- Al10Ni3Rh2 (space group P4/mmm): DFT (PBEsol) a 4.170 Å, unit cell dimension c 13.45 Å, D_calc 4.627 g/cm³, avg. NN distance rNN 2.474 Å, minimum first-shell coordination distance d_min of Ni 2.448 Å, longest Ni bond length in the first coordination shell 2.707 Å
- monoclinic BiBaO3 (space group C2/m), (001) biaxial strain, ε = +1.5%: r2SCAN meta-GGA a 10.81 Å, b lattice parameter 6.249 Å, unit cell dimension c 6.192 Å, D_calc 7.752 g/cm³, avg. NN distance rNN 2.268 Å, minimum first-shell coordination distance d_min of Bi 2.139 Å; vs expt.: BiBaO3 (perovskite, C2/m): a = 4.354 Å (pseudo-cubic cell parameter of monoclinic crystal, powder x-ray diffraction, on the paper's own axes); unstrained BiBaO3 (orthorhombic): density = 7.88 g/cm³
- PbGd2Se4 (space group I-42d): PBE+U a 8.974 Å, unit cell dimension c 8.926 Å
- Ru4LaCe (space group F-43m): DFT (PBEsol) a 7.524 Å, D_calc 10.65 g/cm³, avg. NN distance rNN 2.810 Å
- Fe6LiGe4 (space group R-3m), (0001) biaxial strain, ε = -0.75%: DFT (PBEsol) a 4.923 Å, unit cell dimension c 19.23 Å, D_calc 7.805 g/cm³, avg. NN distance rNN 2.422 Å, minimum first-shell coordination distance d_min of Li 2.444 Å, longest Li bond length in the first coordination shell 2.444 Å; vs expt.: unstrained Fe6LiGe4 (monoclinic, C2/m): density = 7.1 g/cm³ (directly measured, not X-ray density); unstrained Fe6LiGe4 (R-3m): a = 5.045, c = 19.66 Å (diffraction)
- merenskyite (PdTe2), (0001) biaxial strain, ε = +0.8%: DFT (PBEsol) a 4.072 Å, unit cell dimension c 5.018 Å, D_calc 8.332 g/cm³, avg. NN distance rNN 2.704 Å, minimum first-shell coordination distance d_min of Te 2.704 Å, longest Te bond length in the first coordination shell 2.704 Å; vs expt.: unstrained PdTe2 (Cd(OH)2 (C6) type, P-3m1): density = 8.3 g/cm³ (single crystal, X-ray density); unstrained PdTe2 (Cd(OH)2 type, P-3m1): a = 4.037, c = 5.126 Å (293 K, X-ray powder diffraction)
- TiSiC2 (space group P3m1): DFT (PBEsol) a 3.178 Å, unit cell dimension c 10.57 Å, D_calc 3.588 g/cm³, avg. NN distance rNN 1.935 Å, minimum first-shell coordination distance d_min of C 1.890 Å, longest C bond length in the first coordination shell 2.073 Å
- trigonal Se, under 2 GPa pressure: r2SCAN+D3(BJ) a 4.085 Å, unit cell dimension c 5.069 Å, D_calc 5.370 g/cm³, avg. NN distance rNN 2.398 Å, minimum first-shell coordination distance d_min of Se 2.398 Å, longest Se bond length in the first coordination shell 2.398 Å; vs expt.: Se (P3121) at ambient pressure: a = 4.35, c = 4.95 Å (286 K); Se (metallic, P3121) at ambient pressure: density = 4.79 g/cm³ (298 K)